DFT results

When unstrained CoSi2 (Fm-3m) is measured, the volume is 12.87 Å³/atom (diffraction). According to r²SCAN, fluorite-type CoSi2 (space group Fm-3m) (+1% biaxial strain in the (110) plane) has a volume of 12.7 Å³ per atom. At the r²SCAN level, orthorhombic SrCu3O4 (space group Cmmm, No. 65) (-0.5% uniaxial strain along [010]) (remark: without LO-TO splitting) shows a top optical phonon of 608 cm⁻¹. At the GGA-PBEsol level, tetragonal In2GaAsP2 (space group I-4m2, No. 119) shows an energy of formation of -0.24 eV per atom. According to GLLB-SC, trigonal MgGeSnS3 (space group P3m1, No. 156) has a hole mass (harmonic mean over directions) of 0.264 m_e. According to r2SCAN+D3(BJ)-ATM, orthorhombic Ca2Cd2AsS2Cl (space group Imm2, No. 44) (on the lattice of Ca2Mg2AsS2Cl) (remark: doubtful) has a mean electronic relative permittivity of 6.926 and a long-wavelength refractive index (mean over directions) of 2.632. According to r²SCAN, triclinic Mg2PbGePAs3 (space group P1, No. 1) has a lowest optical phonon at the zone centre (negative if imaginary) of 63.15 cm⁻¹. At the vdW-DF3-opt2 level, tetragonal ordered Hf0.5Zr0.5Si0.5Ge0.5O4 (space group I-4m2, No. 119) shows a mean electron mass of 0.75 electron masses. At the optB88-vdW level, hexagonal Mg5Pd (space group P-62m, No. 189) shows an energy of formation of -0.25 eV per atom. According to r²SCAN, orthorhombic ordered Mg0.25Zn0.75Se0.75Te0.25 (space group Amm2, No. 38) (+3% biaxial strain in the (001) plane) has a longest distance from Mg to its first shell of neighbours of 2.622 Å and a strain normal to the (001) plane of -3.731 %. At the HSE level, monoclinic Rh3AgGa2 (space group P2/m, No. 10) shows a computed band gap of 0.00 eV. According to DFT-LDA, orthorhombic AlBNP (space group Pmm2, No. 25) has a density of states within about 0.2 eV of the Fermi level of 0.160 states/eV per atom and a mean Fermi velocity of 8.749 10⁵ m/s. According to r²SCAN, cubic La6LuScO2 (space group Fm-3m, No. 225) has a density of states within about 0.2 eV of the Fermi level of 0.829 states/eV per atom. According to HSE, rhombohedral Al4BP5 (space group R3m, No. 160) (on the lattice of Al4BAs5) has a computed smallest direct gap of 1.512 eV. At the HSE level, trigonal Ti2TaAlC2 (space group P3m1, No. 156) shows a density of states within about 0.4 eV of the Fermi level of 0.257 states/eV per atom. According to r²SCAN, rhombohedral CsRb2Au3Bi2 (space group R-3m, No. 166) has a volume of 35.5 Å³ per atom. At the r²SCAN level, LaCoO3 (space group R-3c) shows a highest zone-centre vibration of the computed cell of 680.4 cm⁻¹. As measured, PtTe (P63/mmc) has a volume of 19.93 Å³/atom (diffraction). At the HISS+SOC level, orthorhombic PtTe (space group Cmcm, No. 63) shows a volume of 21.9 Å³ per atom. According to GGA-PBEsol, tetragonal ordered Ga0.2Al0.8Sb (space group I-4m2, No. 119) has a transverse speed of sound in a polycrystal of 2.562 km/s and an elastic Debye temperature of 275.9 K. According to optB86b-vdW+U, tetragonal copper aluminium ditelluride (CuAlTe2) (space group I-42d, No. 122) has a volume of 27.7 Å³ per atom. According to r²SCAN, rhombohedral La2Rh (space group R-3m, No. 166) (-2.4% biaxial strain in the (0001) plane, other dimensions held) has a lowest optical phonon at the zone centre (negative if imaginary) of 58.45 cm⁻¹. At the r²SCAN level, tetragonal AgCuIn2Te4 (space group I-42m, No. 121) (+2% biaxial strain in the (001) plane) shows a strain normal to the (001) plane of -2.604 %. According to PET-OMat-S (machine-learned potential), rhombohedral GaAl2BP4 (space group R3m, No. 160) (remark: without LO-TO splitting) has a top optical phonon of 715 cm⁻¹. According to GGA-PBEsol, tetragonal LuOs2Al2B (space group P4/mmm, No. 123) has a shear modulus (Hill average) of 96.39 GPa, a Young's modulus (Hill average) of 244.3 GPa, an elastic constant C11 of 428.8 GPa, an elastic constant C12 of 94.16 GPa, an elastic constant C13 of 68.74 GPa and an elastic constant C33 of 287.2 GPa. According to HSEsol, tetragonal Cd3SnSeTe3 (space group P4/mmm, No. 123) has a computed band gap of 0.00 eV. At the HSE level, cubic Fr2CsAuF6 (space group Fm-3m, No. 225) shows a computed band gap of 0.00 eV. According to CAM-B3LYP, orthorhombic Pb2BiInS5 (space group Cmc2_1, No. 36) (on the lattice of Ba2BiInS5) has a computed band gap of 4.93 eV. According to HSE, Lu3GaSiGe3O14 (space group C2/m) has a computed band gap of 3.91 eV. In experiments on SrO (Fm-3m), the highest zone-centre phonon is 227 cm⁻¹ (infrared dielectric response). According to GGA-PBEsol, hexagonal strontium monoxide (SrO) (space group P6_3/mmc, No. 194) (started as P63/mmc) (remark: without LO-TO splitting) has a top optical phonon of 317 cm⁻¹. At the GGA-PBEsol level, tetragonal In3BN2P2 (space group P-4m2, No. 115) (remark: without LO-TO splitting) shows a top optical phonon of 635 cm⁻¹. At the optB88-vdW level, tetragonal Y2PdAg (space group P4/mmm, No. 123) (-1% biaxial strain in the (110) plane) shows a volume of 22.5 Å³ per atom. At the rSCAN level, cubic Sr2TiPbO6 (space group Fm-3m, No. 225) shows an energy of formation of -2.67 eV per atom. According to GGA-PBEsol, orthorhombic PNO (space group I2_12_12_1, No. 24) has a volume of 12.6 Å³ per atom.